Simulation summary

compound	space group	experiment	method	mean atomic volume [Å^3/atom]
tetragonal MoO(OH)	I4/m, #87	-	r2SCAN+U	12
orthorhombic Sn2SbS2I3	Cmc21, #36	-	HSE06+D3	30
ErGaO3	P63cm	-	r2SCAN	12
tetragonal MgHgZnP2	I41/acd, #142	-	r2SCAN	21
monoclinic Li3Cu2O4	C2/m, #12	volume 9.74 Å³/atom (diffraction)	r2SCAN	10
La8YCd	P4/m	-	r2SCAN	35
tetragonal Ta4Ge3As5	P-42m, #111	-	PBEsol	17
rhombohedral Mg2PtAuSnSb	R3m, #160	-	PBEsol	21
cubic LiRhIn2	Fm-3m, #225	-	r2SCAN	17
α-Li3CrF6	-	-	r2SCAN+U	10
pyrochlore AlF3	-	AlF3 (R-3c): volume 10.90 Å³/atom (diffraction)	r2SCAN	14
orthorhombic Li3Mg2CdBi3	Imm2, #44	-	r2SCAN+rVV10	26